LDA predicts that an isolated sheet of Janus SnSSe in No. 156 (2 ML) (remark: doubtful) has an electron affinity of 6.1 eV. r2SCAN+rVV10 gives a slab cut parallel to the (100) plane of SnSiO4 (~9 Å thick, indexed on the ordered crystal's axes, outermost O replaced by Se) an ionization potential of 5.3 eV. LDA gives orthorhombic Cd4SeS2Te in No. 25 (remark: doubtful: the gap is so narrow that the bands may be inverted) a mean electron mass of 0.05 electron masses. PBEsol+D3 predicts that Ge substituting for In in a sheet of InGa3Se4 (1 in 4) has a work function of 4.0 eV. PBE gives C on the N site (C_{N}) (next to 6 W) in orthorhombic W2TaN3 in No. 38 (biaxial strain: -1.5%, strain plane: (100) ({0001} in the hexagonal basis), C doping level: 6.67%) a density of states within about 0.4 eV of the Fermi level of 0.393 states/eV per atom. SevenNet-l3i5 (machine-learned potential) gives the tetragonal CuLaSrO4 (100) surface in No. 107 (d_slab = 7.6 Å) a surface energy of 0.8 J/m². PBEsol predicts that the orthorhombic InCa2 (010) surface in No. 62 (d_slab = 8.0 Å) (remark: doubtful) has a density of states within about 0.2 eV of the Fermi level of 0.950 states/eV per atom. rev-vdW-DF2 gives the monoclinic In2O3 (110) surface in No. 12 (d_slab = 12.7 Å) an electron affinity of 5.4 eV. As measured, In2O3 (Ia-3) has an electron affinity of 4.5 eV. optB88-vdW gives cubic AlLaLi2 in No. 225 a density of states within about 0.4 eV of the Fermi level of 0.425 states/eV per atom. PBEsol predicts that Al substituting for Ir in IrO2 in Pa-3 (12.5% Al) has a density of states within about 0.4 eV of the Fermi level of 0.557 states/eV per atom. PBEsol gives the orthorhombic KO4Cl (001) surface in No. 62 (d_slab = 7.3 Å) an ionization potential of 7.5 eV. LDA predicts that beta-HgCu2I4 has a volume of 30 Å³ per atom. As measured, it has a volume of 32.45 Å³/atom (diffraction). HSE06 predicts that monoclinic ZrHf2S2Se4 in No. 8 has a calculated smallest direct gap of 2.066 eV. vdW-DF-C09 predicts that an isolated sheet of monoclinic PtSnSe4 in No. 12 (2 ML) has an ionization potential of 5.5 eV. r2SCAN predicts that the trigonal Cd3S2Te (11-20) surface in No. 164 (d_slab = 6.0 Å) has a work function of 5.0 eV. PBEsol gives tetragonal CdSrSbF in No. 129 a lattice constant a of 4.421 Å, a lattice constant c of 9.367 Å, a density of 6.182 g/cm³, a mean distance to the nearest neighbour of 2.710 Å and a shortest distance between two atoms of 2.528 Å. LDA predicts that the B2 RhMn (110) surface (d_slab = 4.2 Å) has a density of states within about 0.2 eV of the Fermi level of 1.374 states/eV per atom, a spin polarisation near the Fermi level of 48.67 % and a largest spin moment on one atom of 3.308 μB. rigid-ion Morse (force field) gives cubic ZnMg3O4 in No. 221 an energy of mixing from MgO and ZnO in the Fm-3m structure of 2.529 meV/atom. PBEsol gives the (11-20) surface of Ca3S2Se in P-6m2 (6.0 Å film) an ionization potential of 4.4 eV. PBEsol gives tetragonal Ir2RuSi6 in No. 139 a lattice constant a of 3.952 Å, a lattice constant c of 17.48 Å, a density of 7.957 g/cm³, a mean distance to the nearest neighbour of 2.449 Å and a shortest distance between two atoms of 2.445 Å. r2SCAN+D4 gives an isolated sheet of GaSe an ionization potential of 6.1 eV. SevenNet-l3i5 (machine-learned potential) gives B1 RbBr an energy of formation of -1.8 eV per atom. Experimentally, RbBr (Fm-3m) has a formation enthalpy of -394.6 kJ/mol (cubic, 298 K). SevenNet-l3i5 (machine-learned potential) gives a neutral missing W atom (V_{W}) in hexagonal TaWS4 in No. 187 (24-atom cell, μi = μi(pure element)) (remark: doubtful: it includes the strain energy of another functional's geometry) a defect formation energy of 4.3 eV. r2SCAN predicts that orthorhombic Ru2Si in No. 62 has a density of states within about 0.4 eV of the Fermi level of 0.736 states/eV per atom. PBEsol+SOC gives monoclinic ReW6 in No. 12 a density of states within about 0.4 eV of the Fermi level of 0.645 states/eV per atom. PBE gives a neutral missing Li atom (V_{Li}) in rhombohedral BiLiF6 in No. 148 (32-atom cell, μi = μi(pure element)) a defect formation energy of 7.7 eV. rVV10 predicts that an isolated sheet of hexagonal In2SeS in No. 186 (2 ML) (remark: doubtful) has an ionization potential of 6.2 eV. PBEsol gives Ti4Ni4SiGe3 in P-43m a bulk modulus of 163 GPa. PBEsol predicts that Ge3Si in R3m has a lattice constant a of 3.973 Å and a lattice constant c of 19.46 Å. PBE predicts that the tetragonal TiCu4S4 (001) surface in No. 121 (d_slab = 10.7 Å) has an electron affinity of 4.7 eV. PET-OMAD-S (machine-learned potential) gives trigonal Zn5MgS3Te3 in No. 157 a shear modulus (Hill average) of 22.09 GPa, a Young's modulus (Hill average) of 58.36 GPa, a highest zone-centre vibration of the computed cell of 364.7 cm⁻¹, an energy of mixing from Mg2STe and Zn2STe in the P3m1 structure of 35.16 meV/atom, a Poisson's ratio (Hill average) of 0.321 and a longitudinal speed of sound in a polycrystal of 4.198 km/s. PBEsol predicts that rhombohedral InNaO2 in No. 166 has a lattice constant a of 3.239 Å and a lattice constant c of 16.39 Å. Experimentally, InNaO2 (R-3m) has a = 3.235 Å (rhombohedral delafossite, hexagonal setting).